{"compound": "rhombohedral AlTaSi2", "space_group": "R3m", "system": "at 8 GPa", "method": "GGA-PBE", "a-axis length [Å]": 3.612, "unit cell dimension c [Å]": 17.23, "volumetric mass density [g/cc]": 6.758, "mean nearest-neighbor separation [Å]": 2.486, "Al-site bond length averaged over the 6 nearest neighbours [Å]": 2.520}
{"compound": "Sr2HfTiO6", "space_group": "P4/mmm", "method": "GGA-PBEsol", "a-axis length [Å]": 5.640, "unit cell dimension c [Å]": 4.019, "volumetric mass density [g/cc]": 6.464, "mean nearest-neighbor separation [Å]": 2.137, "shortest Hf–neighbor distance in the first coordination shell [Å]": 2.009, "longest Hf–X distance (X = first-shell neighbor) [Å]": 2.047}
{"compound": "ZrNiSi2", "space_group": "Pmn21", "system": "-1.5% biaxial strain in the (100) plane", "method": "GGA-PBEsol", "a-axis length [Å]": 3.898, "unit-cell edge length b [Å]": 5.560, "unit cell dimension c [Å]": 5.100, "volumetric mass density [g/cc]": 6.193, "mean nearest-neighbor separation [Å]": 2.442, "shortest Zr–neighbor distance in the first coordination shell [Å]": 2.654}
{"compound": "monoclinic Au9InSn2", "space_group": "P2", "system": "+1.2% biaxial strain in the (001) plane", "method": "r²SCAN", "a-axis length [Å]": 5.789, "unit-cell edge length b [Å]": 5.250, "unit cell dimension c [Å]": 7.530, "volumetric mass density [g/cc]": 15.48, "mean nearest-neighbor separation [Å]": 2.882, "shortest In–neighbor distance in the first coordination shell [Å]": 2.898}
{"compound": "hexagonal MgSnSSe", "space_group": "P-6m2", "method": "rev-vdW-DF2", "a-axis length [Å]": 4.054, "unit cell dimension c [Å]": 17.54, "volumetric mass density [g/cc]": 3.380, "mean nearest-neighbor separation [Å]": 2.562, "shortest Mg–neighbor distance in the first coordination shell [Å]": 2.347, "longest Mg–X distance (X = first-shell neighbor) [Å]": 2.347}
{"compound": "monoclinic Cu6SeS5", "space_group": "Cm", "method": "r²SCAN", "a-axis length [Å]": 6.630, "unit-cell edge length b [Å]": 3.772, "unit cell dimension c [Å]": 16.47, "volumetric mass density [g/cc]": 5.003, "mean nearest-neighbor separation [Å]": 2.215, "conventional unit cell angle β [degrees]": 90.02}
{"compound": "rhombohedral NbCo5O8", "space_group": "R-3m", "method": "PBE+U", "a-axis length [Å]": 6.040, "unit cell dimension c [Å]": 14.88}
{"compound": "BaMn3O4", "space_group": "R-3c", "method": "PBE+U", "a-axis length [Å]": 8.677, "unit cell dimension c [Å]": 10.99}
{"compound": "bcc Ti", "method": "GGA-PBE", "a-axis length [Å]": 3.249, "volumetric mass density [g/cc]": 4.637, "mean nearest-neighbor separation [Å]": 2.813, "experimental value": "a = 3.33 Å (β (bcc)), density = 4.32 g/cm³ (β, high-temperature phase, measurement temperature unclear)"}
{"compound": "WMo3Se8", "space_group": "P-6m2", "method": "rev-vdW-DF2", "a-axis length [Å]": 3.303, "unit cell dimension c [Å]": 26.08, "volumetric mass density [g/cc]": 7.438, "mean nearest-neighbor separation [Å]": 2.541}
{"compound": "trigonal Ce2ZrO6", "space_group": "P-3m1", "method": "GGA-PBE", "a-axis length [Å]": 3.801, "unit cell dimension c [Å]": 9.193, "volumetric mass density [g/cc]": 6.750, "mean nearest-neighbor separation [Å]": 2.266, "shortest O–neighbor distance in the first coordination shell [Å]": 2.157, "longest O–X distance (X = first-shell neighbor) [Å]": 2.734}
{"compound": "orthorhombic W3MoO12", "space_group": "Pmm2", "system": "+3% uniaxial strain along [010]", "method": "GGA-PBEsol", "a-axis length [Å]": 5.223, "unit-cell edge length b [Å]": 10.92, "unit cell dimension c [Å]": 3.929, "volumetric mass density [g/cc]": 6.220, "mean nearest-neighbor separation [Å]": 1.826, "shortest O–neighbor distance in the first coordination shell [Å]": 1.717}
{"compound": "InGa3Sb4", "space_group": "Amm2", "system": "at 4 GPa", "method": "r²SCAN", "a-axis length [Å]": 4.312, "unit-cell edge length b [Å]": 8.637, "unit cell dimension c [Å]": 12.21, "volumetric mass density [g/cc]": 5.925, "mean nearest-neighbor separation [Å]": 2.619, "shortest In–neighbor distance in the first coordination shell [Å]": 2.717}
{"compound": "VSnS2Se2", "system": "free-standing 2D crystal", "method": "GGA-PBE", "a-axis length [Å]": 3.472, "unit-cell edge length b [Å]": 6.512, "mean nearest-neighbor separation [Å]": 2.483, "z_max − z_min of the atomic positions [Å]": 3.257, "shortest S–neighbor distance in the first coordination shell [Å]": 2.408, "longest S–X distance (X = first-shell neighbor) [Å]": 2.621}
{"compound": "tetragonal Cd4HgTe5", "space_group": "I-4", "system": "-1% biaxial strain in the (001) plane", "method": "GGA-PBEsol", "a-axis length [Å]": 10.16, "unit cell dimension c [Å]": 6.580, "volumetric mass density [g/cc]": 6.294, "mean nearest-neighbor separation [Å]": 2.804, "shortest Cd–neighbor distance in the first coordination shell [Å]": 2.803, "longest Cd–X distance (X = first-shell neighbor) [Å]": 2.804}
{"compound": "tetragonal PtZnSeTe", "space_group": "P4/mmm", "system": "+1.2% uniaxial strain along [110]", "method": "r²SCAN", "a-axis length [Å]": 3.882, "unit cell dimension c [Å]": 5.437, "volumetric mass density [g/cc]": 9.467, "mean nearest-neighbor separation [Å]": 2.719, "shortest Zn–neighbor distance in the first coordination shell [Å]": 2.719, "longest Zn–X distance (X = first-shell neighbor) [Å]": 2.766}
{"compound": "orthorhombic Cs2Ni3P2I2", "space_group": "Fmm2", "system": "at 2 GPa", "method": "GGA-PBEsol", "a-axis length [Å]": 6.092, "unit-cell edge length b [Å]": 13.83, "unit cell dimension c [Å]": 10.90, "volumetric mass density [g/cc]": 5.478, "mean nearest-neighbor separation [Å]": 2.562, "shortest Cs–neighbor distance in the first coordination shell [Å]": 3.516}
{"compound": "cubic K2SnBr6", "system": "at 2 GPa", "method": "r²SCAN", "a-axis length [Å]": 10.29, "volumetric mass density [g/cc]": 4.121, "mean nearest-neighbor separation [Å]": 2.824, "Sn-site bond length averaged over the 6 nearest neighbours [Å]": 2.591, "experimental value": "K2SnBr6 (K2PtCl6 type, Fm-3m) at ambient pressure: a = 10.48 Å; K2SnBr6 (phase not stated) at ambient pressure: density = 3.783 g/cm³"}
{"compound": "rhombohedral InAl4P2As3", "space_group": "R3m", "method": "GGA-PBEsol", "a-axis length [Å]": 4.009, "unit cell dimension c [Å]": 49.29, "volumetric mass density [g/cc]": 3.700, "mean nearest-neighbor separation [Å]": 2.435, "shortest P–neighbor distance in the first coordination shell [Å]": 2.373, "longest P–X distance (X = first-shell neighbor) [Å]": 2.543}
{"compound": "trigonal WHfS3Te", "space_group": "P3m1", "system": "at 0.5 GPa", "method": "r²SCAN+D3(BJ)", "a-axis length [Å]": 3.478, "unit cell dimension c [Å]": 12.31, "volumetric mass density [g/cc]": 7.543, "mean nearest-neighbor separation [Å]": 2.525}
{"compound": "BiSb3S2Te4", "space_group": "Cm", "system": "+1.6% uniaxial strain along [100]", "method": "PBE+D3(BJ)", "a-axis length [Å]": 19.84, "unit-cell edge length b [Å]": 4.161, "unit cell dimension c [Å]": 7.185, "volumetric mass density [g/cc]": 6.492, "mean nearest-neighbor separation [Å]": 2.889, "shortest Bi–neighbor distance in the first coordination shell [Å]": 3.021}
{"compound": "orthorhombic RhIr3O8", "space_group": "Cmmm", "system": "+2% biaxial strain in the (001) plane", "method": "LDA", "a-axis length [Å]": 6.409, "unit-cell edge length b [Å]": 6.426, "unit cell dimension c [Å]": 6.175, "volumetric mass density [g/cc]": 10.55, "mean nearest-neighbor separation [Å]": 1.965, "shortest O–neighbor distance in the first coordination shell [Å]": 1.959}
{"compound": "thortveitite-type In2Ge2O7", "space_group": "C2/m", "system": "at 6 GPa", "method": "GGA-PBEsol", "a-axis length [Å]": 6.607, "unit-cell edge length b [Å]": 8.654, "unit cell dimension c [Å]": 4.898, "volumetric mass density [g/cc]": 5.887, "mean nearest-neighbor separation [Å]": 1.807, "experimental value": "In2Ge2O7 (C2/m): a = 6.647, b = 8.773, c = 4.918 Å (300 K, X-ray diffraction, on the paper's own axes)"}
{"compound": "TaW2MoS8", "space_group": "Pmm2", "system": "+0.8% uniaxial strain along [100]", "method": "PBE+D3(BJ)", "a-axis length [Å]": 3.218, "unit-cell edge length b [Å]": 11.97, "unit cell dimension c [Å]": 5.525, "volumetric mass density [g/cc]": 7.030, "mean nearest-neighbor separation [Å]": 2.413, "shortest W–neighbor distance in the first coordination shell [Å]": 2.404}
{"compound": "rhombohedral GeSb2Se2Te2", "space_group": "R-3m", "system": "at 4 GPa", "method": "GGA-PBEsol", "a-axis length [Å]": 4.001, "unit cell dimension c [Å]": 37.14, "volumetric mass density [g/cc]": 7.057, "mean nearest-neighbor separation [Å]": 2.835, "shortest Te–neighbor distance in the first coordination shell [Å]": 2.829, "longest Te–X distance (X = first-shell neighbor) [Å]": 3.023}
{"compound": "LaCoO3", "space_group": "Imma", "method": "GGA-PBEsol", "a-axis length [Å]": 5.337, "unit-cell edge length b [Å]": 7.568, "unit cell dimension c [Å]": 5.436, "volumetric mass density [g/cc]": 7.437, "mean nearest-neighbor separation [Å]": 2.017, "shortest Co–neighbor distance in the first coordination shell [Å]": 1.923, "experimental value": "LaCoO3 (perovskite, R-3c): density = 7.3 g/cm³ (from unit-cell volume)"}
{"compound": "rhombohedral NaAuBr2", "space_group": "R-3m", "system": "at 1 GPa", "method": "r²SCAN", "a-axis length [Å]": 4.212, "unit cell dimension c [Å]": 19.09, "volumetric mass density [g/cc]": 6.449, "mean nearest-neighbor separation [Å]": 2.892, "shortest Na–neighbor distance in the first coordination shell [Å]": 2.935, "longest Na–X distance (X = first-shell neighbor) [Å]": 2.935}
{"compound": "Co3Ni2Si10", "space_group": "I4/mmm", "method": "GGA-PBE", "a-axis length [Å]": 3.799, "unit cell dimension c [Å]": 26.91, "volumetric mass density [g/cc]": 4.917, "mean nearest-neighbor separation [Å]": 2.315, "shortest Co–neighbor distance in the first coordination shell [Å]": 2.300, "longest Co–X distance (X = first-shell neighbor) [Å]": 2.336}
{"compound": "θ-Al2Cu", "space_group": "I4/mcm", "system": "at 9 GPa", "method": "GGA-PBEsol", "a-axis length [Å]": 5.858, "unit cell dimension c [Å]": 4.716, "volumetric mass density [g/cc]": 4.823, "mean nearest-neighbor separation [Å]": 2.453, "shortest Cu–neighbor distance in the first coordination shell [Å]": 2.358, "longest Cu–X distance (X = first-shell neighbor) [Å]": 2.501, "experimental value": "Al2Cu (θ (tetragonal), I4/mcm) at ambient pressure: a = 6.066, c = 4.874 Å; Al2Cu (θ, I4/mcm) at ambient pressure: density = 4.36 g/cm³"}
{"compound": "cubic Ga3AlN4", "space_group": "P-43m", "method": "GGA-PBE", "a-axis length [Å]": 4.511, "volumetric mass density [g/cc]": 5.284, "mean nearest-neighbor separation [Å]": 1.931, "shortest N–neighbor distance in the first coordination shell [Å]": 1.908, "longest N–X distance (X = first-shell neighbor) [Å]": 1.969}
{"compound": "monoclinic W4S5Se3", "space_group": "Pm", "system": "+1% biaxial strain in the (001) plane", "method": "PBE+D3(BJ)", "a-axis length [Å]": 5.594, "unit-cell edge length b [Å]": 3.231, "unit cell dimension c [Å]": 12.36, "volumetric mass density [g/cc]": 8.416, "mean nearest-neighbor separation [Å]": 2.446, "shortest Se–neighbor distance in the first coordination shell [Å]": 2.528}
{"compound": "monoclinic PdPt3SiGe3", "space_group": "Pm", "method": "r²SCAN", "a-axis length [Å]": 5.737, "unit-cell edge length b [Å]": 3.658, "unit cell dimension c [Å]": 6.117, "volumetric mass density [g/cc]": 12.13, "mean nearest-neighbor separation [Å]": 2.465, "conventional unit cell angle β [degrees]": 90.17}